According to mBEEF, Ni2SbPO8 [Imm2] has a magnetic moment of 0.2 Bohr magnetons per atom. At the HSE06 level, Ta2TiYO8 [I-4] shows a magnetic moment of 0.1 Bohr magnetons per atom. According to optB88-vdW, ScIrCoGe [F-43m] (at 15 GPa) has a magnetic moment of 0.3 Bohr magnetons per atom. According to r2SCAN, CsCl-type CoSi [Pm-3m] (-4.5% biaxial strain in the (001) plane, other dimensions held) has a magnetic moment of 0.3 Bohr magnetons per atom. According to LMBJ, MgMnSe2 [P-4m2] (at 1.5 GPa) has a magnetic moment of 1.2 Bohr magnetons per atom. According to PBEsol, MnPd6In [I4mm] has a magnetic moment of 0.6 Bohr magnetons per atom. At the r2SCAN+rVV10 level, CuSrO2 [Cmcm] (+2% uniaxial strain along [010], other dimensions held) shows a magnetic moment of 0.2 Bohr magnetons per atom. According to WC, Mn2SeTe [P3m1] (on the lattice of Cd2SeTe) has a magnetic moment of 2.5 Bohr magnetons per atom. According to PBEsol, CrRbSe2 [R-3m] (spins up-up-down-down) has a magnetic moment of 0.0 Bohr magnetons per atom. According to r2SCAN, AuNi4 [Immm] has a magnetic moment of 0.6 Bohr magnetons per atom. According to MS-PBEl, MnCo2Ge [Fm-3m] (+3% biaxial strain in the (001) plane, other dimensions held) has a magnetic moment of 1.3 Bohr magnetons per atom. When unstrained MnCo2Ge (Fm-3m) is measured, the saturation moment per atom is 1.25 μB (polycrystal, 4.2 K, magnetisation at 70 kOe). At the LDA level, VW2Se4Te2 [P3m1] shows a magnetic moment of 0.1 Bohr magnetons per atom. According to TPSS, GaRh2Mn [I4/mmm] (on the lattice of VRh2Ga) has a magnetic moment of 0.9 Bohr magnetons per atom. According to optPBE-vdW, SnCo4Sc5 [P4/mmm] has a magnetic moment of 0.0 Bohr magnetons per atom. At the PBEsol level, PdCo3Fe [P-1] (+0.5% uniaxial strain along [010]) shows a magnetic moment of 1.6 Bohr magnetons per atom. According to r2SCAN, IrRbSbO6 [P312] (+5.4% shear strain between [11-20] and [0001]) has a magnetic moment of 0.3 Bohr magnetons per atom. At the r2SCAN level, Cr2GeN [P6_3/mmc] shows a magnetic moment of 1.3 Bohr magnetons per atom. According to r2SCAN, CdCrO6I [P-31c] (spins ferromagnetic) has a magnetic moment of 0.3 Bohr magnetons per atom. According to HSE06, VAg3Sc3Se8 [R-3m] has a magnetic moment of 0.1 Bohr magnetons per atom. According to LDA, MoNi7 [Fm-3m] has a magnetic moment of 0.0 Bohr magnetons per atom. According to r2SCAN, MnFeZn4 [Immm] (+3.38% shear strain between [100] and [001]) has a magnetic moment of 1.0 Bohr magnetons per atom. According to r2SCAN, PbCuF6 [P-3] has a magnetic moment of 0.1 Bohr magnetons per atom. At the optPBE-vdW level, Ni2Pt3Fe2 [C2/m] shows a magnetic moment of 1.1 Bohr magnetons per atom. At the PBEsol level, NpF3 [P6_3/m] shows a magnetic moment of 1.0 Bohr magnetons per atom.